DFT results

Calculations on germania (GeO2) in I-42d with r2SCAN yield an ε∞ of 2.62, a frequency of the lowest-lying optical mode of 151 1/cm, a highest Γ-point phonon frequency including LO–TO splitting of 956 1/cm and a width of the negative-permittivity region between 770 and 1250 cm⁻¹ of 85 1/cm. Measurements on GeO2 (P42/mnm) find an electronic permittivity of 4.4 (along c).

With r2SCAN, we obtain for TlHgBr3 (thallium mercury bromide) in P4/mmm an ε∞ of 5.50.

With r2SCAN, we obtain for alpha′-gallium sesquisulfide in Cc an ε∞ of 5.57. In the lab, Ga2S3 (γ, F-43m) shows an electronic permittivity of 5.8 (298 K, infrared reflectivity).

Calculations on LiF in Fm-3m with r2SCAN yield an ε∞ of 1.99, a frequency of the lowest-lying optical mode of 319 1/cm, a highest Γ-point phonon frequency including LO–TO splitting of 659 1/cm and a Pekar factor 1/ε∞ − 1/ε_0 of 0.384. Experimentally, it has an electronic permittivity of 1.9 (table mostly at 300 K).

Calculations on AgAuS (silver gold sulfide) in Cmcm with r2SCAN yield an ε∞ of 8.79, a frequency of the lowest Γ-point optical mode of 12 1/cm and a highest Γ-point phonon frequency including LO–TO splitting of 348 1/cm.

With r2SCAN, we obtain for ZrO2 in P-43m an ε∞ of 5.17, a frequency of the lowest Γ-point optical mode of -107 1/cm and a highest Γ-point phonon frequency including LO–TO splitting of 722 1/cm. Experimentally, ZrO2 (phase not stated) has an electronic permittivity of 4.8 (from refractive index squared).

Calculations on monoclinic aluminium niobate with r2SCAN yield an ε∞ of 3.90, a frequency of the lowest-lying optical mode of 125 1/cm, a highest Γ-point phonon frequency including LO–TO splitting of 1041 1/cm and a Pekar factor 1/ε∞ − 1/ε_0 of 0.176.

Calculations on TaO5As in P4/n with r2SCAN yield an ε∞ of 4.02, a frequency of the lowest Γ-point optical mode of 79 1/cm, a highest Γ-point phonon frequency including LO–TO splitting of 1023 1/cm and a mean infrared-active phonon frequency of 255 1/cm.

With r2SCAN, we obtain for Pb4B5P5O24 in R3 an ε∞ of 3.10, a frequency of the lowest Γ-point optical mode of 29 1/cm and a highest Γ-point phonon frequency including LO–TO splitting of 1309 1/cm.

Calculations on calcium cyanamide (CaCN2) in R-3m with HSE06 yield an ε∞ of 3.08, a frequency of the lowest Γ-point optical mode of 246 1/cm and a highest Γ-point phonon frequency including LO–TO splitting of 2259 1/cm.

With r2SCAN, we obtain for α-zinc pyrovanadate an ε∞ of 4.15, a frequency of the lowest-lying optical mode of 74 1/cm, a highest Γ-point phonon frequency including LO–TO splitting of 997 1/cm and a Pekar factor 1/ε∞ − 1/ε_0 of 0.135.

With r2SCAN, we obtain for Si2O9P2 in I4/m an ε∞ of 2.22, a frequency of the lowest-lying optical mode of 149 1/cm, a highest Γ-point phonon frequency including LO–TO splitting of 1284 1/cm and a Pekar factor 1/ε∞ − 1/ε_0 of 0.234.